CaBiO₂I (I4mm) by r2SCAN meta-GGA => mean atomic volume 21.5 A^3/atom
ZrGeO₄ (I4₁/amd) by HSE06 hybrid DFT => mean atomic volume 11.7 A^3/atom; vs observed: ZrGeO4 (I41/a): volume = 10.41 Å³/atom (diffraction)
K₇NaO₄ (Imm2) by HSE06 hybrid DFT => mean atomic volume 24.6 A^3/atom
MgCdZn2Te4 (P3m1) by r²SCAN+rVV10 => mean atomic volume 31.0 A^3/atom
NbSn₂PtTe₇Se (Pm) by rev-vdW-DF2 => mean atomic volume 28.9 A^3/atom
HgZn₃STe₃ (Amm2) by r²SCAN+rVV10 => mean atomic volume 27.4 A^3/atom
CoPd₃ (P6₃/mmc) by MEAM (force field) => mean atomic volume 13.6 A^3/atom
AgHg₂InSe₂S₂ (Fmm2) by r2SCAN meta-GGA => mean atomic volume 27.0 A^3/atom
WAu₃ (Fm-3m) by MACE-MPA-0 (machine-learned potential) => mean atomic volume 17.2 A^3/atom
Y₃NiPtAg₃ (P-62c) by DFT (PBEsol) => mean atomic volume 20.4 A^3/atom
Hf₅SSe₈Te (Cm) by r²SCAN+rVV10 => mean atomic volume 25.7 A^3/atom
CrPt (P4/mmm) by MACE-MPA-0 (machine-learned potential) (remark: not the ground state) => mean atomic volume 14.4 A^3/atom
CoPd₃Ni₃ (Imm2) by EAM (force field) => mean atomic volume 12.8 A^3/atom
NaAcPb₂Se₃S (Imm2) by SevenNet-l3i5 (machine-learned potential) => mean atomic volume 29.3 A^3/atom
In₂Te₅ (C2/m) by r²SCAN+D3(BJ) => mean atomic volume 34.8 A^3/atom; vs observed: In2Te5 (C2/c): volume = 35.19 Å³/atom (diffraction)
Ba₄TiCoO₈ (Cmmm) by DFT (PBEsol) => mean atomic volume 14.4 A^3/atom
Fe₃Si (P6₃/mmc) by DFT (PBEsol) => mean atomic volume 10.6 A^3/atom; vs observed: Fe3Si (Fm-3m): volume = 11.24 Å³/atom (diffraction)
HgZn₂S₃ (P2₁) by r2SCAN meta-GGA => mean atomic volume 21.5 A^3/atom
MgIr₂O₆ (P4₂/mnm) by r2SCAN meta-GGA => mean atomic volume 10.5 A^3/atom
Pt₆Ag₂Zn (Fmmm) by HISS => mean atomic volume 15.3 A^3/atom
SrZrO3 (Imma) by vdW-DF-cx => mean atomic volume 13.9 A^3/atom; vs observed: SrZrO3 (Pnma): volume = 13.79 Å³/atom (diffraction)
HCoOCl (P63mc) by HSE06 hybrid DFT => mean atomic volume 13.0 A^3/atom
HfTe (P4/nmm) by optB88-vdW => mean atomic volume 25.2 A^3/atom
Hf₄VC₅ (I4/mmm) by r2SCAN meta-GGA => mean atomic volume 11.8 A^3/atom